DFT results

r²SCAN predicts that tetragonal SrHfO3 in I4/mcm (-1.5% uniaxial strain along [110]) has a volume of 13.5 Å³ per atom. PET-MAD-S 1.6 (machine-learned potential) gives NiCo3Ge3Si in R3 (-1.6% biaxial strain in the (10-10) plane) a volume of 11.5 Å³ per atom. rVV10 predicts that Ti2Se3 in R-3m (+1% uniaxial strain along [11-20]) has a volume of 21.3 Å³ per atom. MACE-MPA-0 (machine-learned potential) predicts that body-centered cubic Sn has a volume of 27.3 Å³ per atom. In experiments on Sn (I41/amd), the volume is 27.05 Å³/atom (diffraction). r²SCAN predicts that triclinic Li7Sn in P-1 has a volume of 19.0 Å³ per atom. GGA-PBEsol predicts that cubic TiZn7 in Fm-3m has a volume of 14.4 Å³ per atom. GGA-PBEsol gives phi-AgIn2 in I4/mcm a volume of 21.8 Å³ per atom. In experiments on AgIn2 (I4/mcm), the volume is 22.17 Å³/atom (diffraction). GGA-PBEsol predicts that Mg2Hg2ZnTe5 in I-4m2 has a volume of 32.8 Å³ per atom. GFN1-xTB (tight binding) gives orthorhombic Si4CSn3 in Pmm2 (-2% biaxial strain in the (001) plane) a volume of 21.0 Å³ per atom. HSE predicts that cubic Cs3AsF6 in Fm-3m has a volume of 23.1 Å³ per atom. r²SCAN predicts that BaSrIrZn6 in P3m1 has a volume of 20.9 Å³ per atom. r²SCAN predicts that monoclinic Na2CN2 in C2/m (+2% biaxial strain in the (001) plane) has a volume of 13.0 Å³ per atom. r²SCAN gives cubic NbNi7 in Fm-3m (remark: doubtful) a volume of 11.3 Å³ per atom. HSE gives rhombohedral Au4In3Sn3Sb2 in R3m a volume of 25.1 Å³ per atom. GGA-PBEsol predicts that rhombohedral LaTlS2 in R-3m has a volume of 28.0 Å³ per atom. PET-OMat-S (machine-learned potential) gives monoclinic NiPd5In4 in C2/m a volume of 19.2 Å³ per atom. GGA-PBEsol gives Fe2PtNiSi4 in Amm2 a volume of 12.0 Å³ per atom. GGA-PBEsol predicts that MnPt2Ga in Fm-3m has a volume of 14.4 Å³ per atom. r²SCAN+D3(BJ) gives monoclinic TaWS2Se2 in Pm a volume of 20.0 Å³ per atom. GGA-PBEsol predicts that NaAuCl4 in C2/c has a volume of 25.7 Å³ per atom. Experimentally, NaAuCl4 (P21/c) has a volume of 26.29 Å³/atom (diffraction). PET-OMAD-S (machine-learned potential) predicts that monoclinic Ga3Al5PAs7 in Pm (+1.6% uniaxial strain along [001]) has a volume of 22.7 Å³ per atom. rVV10 gives triclinic C8H8ClNO6 in P-1 (at 2 GPa) a volume of 9.0 Å³ per atom. In experiments on C8H8ClNO6 (P-1) at ambient pressure, the volume is 10.37 Å³/atom (223 K, diffraction). rev-vdW-DF2 gives trigonal ZrMo2O8 in P-3m1 (+2% uniaxial strain along [1-100]) a volume of 16.0 Å³ per atom. In experiments on unstrained ZrMo2O8 (C2/c), the volume is 13.00 Å³/atom (diffraction). PET-OMat-S (machine-learned potential) predicts that MnNi2Sb in P4/mmm has a volume of 13.6 Å³ per atom. When MnNi2Sb (Fm-3m) is measured, the volume is 13.50 Å³/atom (diffraction). LDA predicts that GeTeF6 in R-3 (at 15 GPa) has a volume of 11.8 Å³ per atom. SevenNet-0 (machine-learned potential) gives AuInSn in R3m a volume of 25.0 Å³ per atom. HSE gives tetragonal RhCo3Ni2Pt6 in I4/mmm (remark: doubtful) a volume of 14.0 Å³ per atom. LDA gives B2 SrO (at 20 GPa) a volume of 12.3 Å³ per atom. Experiment gives SrO (Fm-3m) at ambient pressure a volume of 17.19 Å³/atom (298 K, diffraction). GGA-PBEsol gives orthorhombic Ta2Co2GeSi in Pmc21 a volume of 13.3 Å³ per atom. r²SCAN predicts that tetragonal TaRh2Al5 in I4/mmm (at 6 GPa) has a volume of 14.2 Å³ per atom. GGA-PBEsol predicts that hexagonal FeCoPt in P63/mmc has a volume of 12.5 Å³ per atom. rVV10 predicts that C10H16N4O4 in P21/c (at 1 GPa) has a volume of 8.8 Å³ per atom. In the lab, C10H16N4O4 (P21/c) at ambient pressure shows a volume of 9.47 Å³/atom (100 K, diffraction).